Computed values

Sr₃IrI₃ (space group #214)
functional: HSE06
calculated direct gap E_g^dir: 2.08 eV

RbKO (space group #216)
functional: AFQMC on cohesion (with the RPA's size correction)
AFQMC cohesive energy: 2.59 eV atom⁻¹
correlation share of E_coh: 61 %

NaCu₅Se₃ (space group #129)
functional: HSE06
heat of formation: -0.39 eV atom⁻¹

KAgSe (space group #129)
functional: r²SCAN
volume: 26.0 Å^3/atom
experimental value: volume = 25.84 Å³/atom (diffraction)

AgTaO₃ (space group #167)
functional: HSE06
calculated bandgap: 3.48 eV

scheelite-type SrZnF₄
functional: r²SCAN
volume: 14.4 Å^3/atom
experimental value: volume = 14.42 Å³/atom (diffraction)

Cs₅Co₂Fe₂O₉ (space group #1)
functional: r²SCAN+rVV10
remark: the magnetic order is undecided
largest local moment: 3.34 μ_B
J_s: 0.03 T
absolute spin polarisation at the Fermi level: 100 %
ferromagnetic stabilization energy relative to the lowest competing magnetic order: -446 meV per magnetic atom

Mg₃Cr₃V₂S₈ (space group #5)
functional: r²SCAN
total magnetic moment per atom: 0.00 μ_B/atom

NaLiBa2F6 (space group P4/mbm)
functional: r²SCAN
total magnetic moment per atom: 0.00 μ_B/atom

Sr₂GeS₄ (space group #4)
functional: PBE
total magnetic moment per atom: 0.00 μ_B/atom

Cs₃V₇O₁₆ (space group #1)
functional: r²SCAN+U
heat of formation: -2.42 eV atom⁻¹

Li₃FeMoO₅ (space group #4)
functional: r²SCAN+U
heat of formation: -2.05 eV atom⁻¹

SiO(SO₄) (space group #15)
functional: HSE06
total magnetic moment per atom: 0.00 μ_B/atom

SrMnO₃ (space group #221), double counting: following, kelvin: 600
functional: PBEsol+DMFT at 600 K, paramagnetic
paramagnetic DFT+DMFT gap: 1.4 eV
max. long-lived local moment m_z (DMFT, PM phase): 2.9 μ_B
maximum DMFT instantaneous local moment √⟨m_z²⟩: 3.12 μ_B
experimental value: SrMnO3 (4H hexagonal perovskite, P63/mmc): band gap = 2.5 eV (film, UV-Vis transmission)

VRhPt (space group Cmcm)
functional: r²SCAN
total magnetic moment per atom: 0.00 μ_B/atom

Os₂ZrSi (space group #225), spin-restricted
functional: r²SCAN+rVV10
volume: 14.9 Å^3/atom

BaZn₂ (space group #74)
functional: r²SCAN
shear modulus: 9 GPa
modulus of elasticity in tension: 24 GPa

TaVW2B6 (space group I41md)
functional: r²SCAN
total magnetic moment per atom: 0.00 μ_B/atom

Rb₂LiNiF₆ (space group #12)
functional: r²SCAN+U
volume: 15.6 Å^3/atom

U₂O₃Cl₄ (space group #12)
functional: r²SCAN+rVV10
heat of formation: -2.66 eV atom⁻¹

PbVO₃Cl (space group #62)
functional: r²SCAN+rVV10
volume: 15.6 Å^3/atom

CsSi₂O₃N (space group #74)
functional: r²SCAN+rVV10
bulk elastic modulus: 78 GPa

MgSn(BO3)2 (space group R-3)
functional: HSE06
heat of formation: -2.38 eV atom⁻¹

Li₃CrH₆ (space group #148)
functional: r²SCAN
calculated direct gap E_g^dir: 3.17 eV